{"formula": "La3Zn2Sn", "sg": "P4/mmm", "xc": "DFT-PBEsol", "remark": "without LO-TO splitting", "ω_max(Γ) [cm⁻¹]": 135}
{"formula": "CuHfAs2", "sg": "R-3m", "xc": "DFT-PBEsol", "remark": "without LO-TO splitting", "ω_max(Γ) [cm⁻¹]": 195}
{"formula": "potassium hexafluorotantalate(V)", "sg": "R-3", "xc": "DFT-r2SCAN", "remark": "without LO-TO splitting", "ω_max(Γ) [cm⁻¹]": 695}
{"formula": "AlB3Sb3As", "sg": "Pm", "xc": "SevenNet-l3i5 (machine-learned potential)", "remark": "without LO-TO splitting", "ω_max(Γ) [cm⁻¹]": 632}
{"formula": "NaRhS2", "sg": "P-3m1", "case": "-1% axial strain in the [11-20] direction", "xc": "DFT-r2SCAN", "remark": "without LO-TO splitting", "ω_max(Γ) [cm⁻¹]": 328}
{"formula": "PdZr2", "sg": "I4/mcm", "xc": "DFT-HSE06", "remark": "without LO-TO splitting", "ω_max(Γ) [cm⁻¹]": 229}
{"formula": "cadmium metaborate", "sg": "Cccm", "case": "-0.8% axial strain in the [100] direction", "xc": "DFT-r2SCAN", "remark": "without LO-TO splitting", "ω_max(Γ) [cm⁻¹]": 1253}
{"formula": "Sc6BiAs2Se3", "sg": "C2/m", "xc": "PET-OMat-S (machine-learned potential)", "remark": "without LO-TO splitting", "ω_max(Γ) [cm⁻¹]": 276}
{"formula": "SrCa4CdTe6", "sg": "C2/m", "xc": "DFT-r2SCAN", "remark": "without LO-TO splitting", "ω_max(Γ) [cm⁻¹]": 203}
{"formula": "scheelite-type barium tungsten oxide", "xc": "DFT-PBEsol", "remark": "without LO-TO splitting", "ω_max(Γ) [cm⁻¹]": 920, "measured": "highest zone-centre phonon 924 cm⁻¹ (scheelite, tetragonal, powder, Raman)"}
{"formula": "copper(I) tetracyanoborate", "sg": "P-43m", "xc": "DFT-r2SCAN", "remark": "without LO-TO splitting", "ω_max(Γ) [cm⁻¹]": 2315}
{"formula": "LuYO3", "sg": "P2_1/m", "case": "using the LaYO3 cell parameters", "xc": "DFT-PBEsol", "remark": "without LO-TO splitting", "ω_max(Γ) [cm⁻¹]": 545}